{"formula": "Y8Ru2CoNi", "sg": "P422", "xc": "r²SCAN", "calculated band gap [eV]": 0.00}
{"formula": "theta-Al₂O₃", "case": "P = 6 GPa", "observed": "Al2O3 (α (sapphire), R-3c) at ambient pressure: band gap 8.8 eV", "xc": "DD-r2SCANH", "calculated smallest direct gap [eV]": 9.083}
{"formula": "GaAlB2As2P2", "sg": "Pm", "xc": "r²SCAN", "calculated band gap [eV]": 0.61}
{"formula": "orthorhombic ordered Sn₀.₅Ge₀.₅O₂", "sg": "#47", "case": "uniaxial [100] strain of +3%", "xc": "rigid-ion Morse (force field)", "lowest optical phonon at the zone centre (negative if imaginary) [cm⁻¹]": 50.85}
{"formula": "cubic NaCdIrH₆", "sg": "#216", "xc": "PBEsol", "volume [Å³/atom]": 9.1}
{"formula": "MoSi2-type Ti2Pd", "sg": "I4/mmm", "case": "+1.5% biaxial strain in the (110) plane", "xc": "PBEsol", "remark": "without LO-TO splitting", "highest zone-center phonon [cm-1]": 310}
{"formula": "tetragonal Y₄Se₃OF₄", "sg": "#107", "xc": "PBEsol", "calculated band gap [eV]": 1.54}
{"formula": "hexagonal MoN₂", "sg": "#187", "case": "under biaxial strain of +2.25% in the (0001) plane", "xc": "PBEsol", "calculated smallest direct gap [eV]": 0.976}
{"formula": "cubic RuCuP", "sg": "#216", "xc": "HSE06", "volume [Å³/atom]": 13.3}
{"formula": "monoclinic SrPb₅S₆", "sg": "#12", "xc": "HSE06", "calculated band gap [eV]": 1.54}
{"formula": "orthorhombic tridymite (SiO₂)", "sg": "#20", "observed": "volume 15.08 Å³/atom (diffraction)", "xc": "PET-OMAD-S+D3(BJ) (machine-learned potential)", "volume [Å³/atom]": 14.4}
{"formula": "tetragonal CsMgAgTe₂", "sg": "#119", "xc": "LDA", "volume [Å³/atom]": 30.7}
{"formula": "monoclinic Rb₂KInI₂Br₂", "sg": "#10", "xc": "HSE06", "formation energy [eV/atom]": -1.51}
{"formula": "rhombohedral LiRuBi₂O₆", "sg": "#146", "xc": "PBEsol", "remark": "not the ground state", "volume [Å³/atom]": 12.3}
{"formula": "orthorhombic CsAuPbTe₂", "sg": "#67", "xc": "PBEsol", "remark": "doubtful", "mean electronic relative permittivity": 7.385, "long-wavelength refractive index (mean over directions)": 2.717}
{"formula": "monoclinic NiAl₃", "sg": "#12", "observed": "NiAl3 (Pnma): band gap 0 eV (metallic, no gap)", "xc": "PBEsol+DMFT", "calculated band gap [eV]": 0.00}